Calculated properties

Calculations on hexagonal Sc2Os3Al (space group P63/mmc) with r2SCAN yield a ratio of the density of states at the Fermi level to its mean on the fuller side of 0.98 and a mean density of states on the fuller side of 0.89 per eV per atom.

With r2SCAN, we obtain for monoclinic LiNbO3 (space group C2/m) a density of 2.84 g/cm³, an energy above competing phases of 135 meV/atom and a cohesive energy of 5.97 eV/atom. In the lab, LiNbO3 (point group 3m, R3c) shows a density of 4.7 g/cm³ (single crystal).

With r2SCAN, we obtain for rhombohedral Cu4Au3 (space group R-3m) a bulk modulus of 143 GPa.

Calculations on tetragonal Na2PtH4 (space group I4/mmm) with HSE06 yield a computed band gap of 3.23 eV.

Calculations on monoclinic YNbN2I2 (space group P21/m) with r2SCAN+D4 yield a formation energy of -1.43 eV/atom.

With r2SCAN, we obtain for L10 AgAu a formation energy of -0.08 eV/atom. As measured, Ag0.5Au0.5 (alloy, Fm-3m) has a formation enthalpy of -0.95 kcal/mol (solid solution).

Calculations on tetragonal TmPt2Si2 (space group P4/nmm) with PBE yield a bulk modulus of 158 GPa.

With PBE, we obtain for cubic Sb2O3 (space group I-43m) a volume of 31.8 Å³/atom. When Sb2O3 (Fd-3m) is measured, the volume is 17.34 Å³/atom (diffraction).

Calculations on tetragonal AlV2S4 (space group I41md) with r2SCAN yield a volume of 18.1 Å³/atom.

Calculations on monoclinic Mg2CdSb2 (space group Cm) with r2SCAN+rVV10 yield a shear modulus of 12 GPa and a Young's modulus of 34 GPa.

Calculations on BaCaSn (space group Pnma) with r2SCAN yield a net magnetic moment of 0.00 μB/atom.

With r2SCAN+U, we obtain for monoclinic LiCoV2O7 (space group C2) a formation energy of -2.08 eV/atom.

Calculations on GdPt3P (space group P4/nmm) with r2SCAN (remark: the magnetic order is undecided) yield a largest atomic moment of 7.02 μB, a magnetisation of 0.00 T, a size of the spin polarisation at Fermi level of 0.0 % and a lead of parallel spins over the best other order of -2 meV per magnetic atom.

With r2SCAN+U, we obtain for monoclinic Tm2CoPa4O14 (space group C2/m) (remark: 4f moments left out) a net magnetic moment of 0.00 μB/atom.

Calculations on orthorhombic Ca2AuN (space group Cmcm) with r2SCAN yield a shear modulus of 34 GPa and a Young's modulus of 86 GPa.

With r2SCAN, we obtain for orthorhombic MoBeP (space group Pnma) a density of 6.37 g/cm³, an energy above competing phases of 157 meV/atom, a cohesive energy of 4.63 eV/atom and a states at Fermi level of 0.32 per eV per atom.

With HSE06, we obtain for tetragonal TlTaO3 (space group I41md) a computed band gap of 1.38 eV.

Calculations on NdPdSb2 (space group P4/nmm) with r2SCAN+rVV10 yield a volume of 24.6 Å³/atom. Measurements on NdPdSb2 (P4/nmm) find a volume of 23.91 Å³/atom (diffraction).

Calculations on tetragonal Mn4O5 (space group I4/m) with r2SCAN yield a net magnetic moment of 0.00 μB/atom.

Calculations on CoFeCl6 (space group R3) with r2SCAN+U yield a largest atomic moment of 4.05 μB, a magnetisation of 0.00 T and a lead of parallel spins over the best other order of -3 meV per magnetic atom.

Calculations on HfOS (space group P213) with HSE06 yield a computed band gap of 3.99 eV.

Calculations on cubic BaLa3Cu4O12 (space group Im-3) with r2SCAN yield a net magnetic moment of 0.00 μB/atom.

Calculations on CaOsSi (space group P4/nmm) with r2SCAN yield a volume of 20.2 Å³/atom.

With r2SCAN+rVV10, we obtain for ThNbSe2Br6 (space group C2/m) a net magnetic moment of 0.00 μB/atom.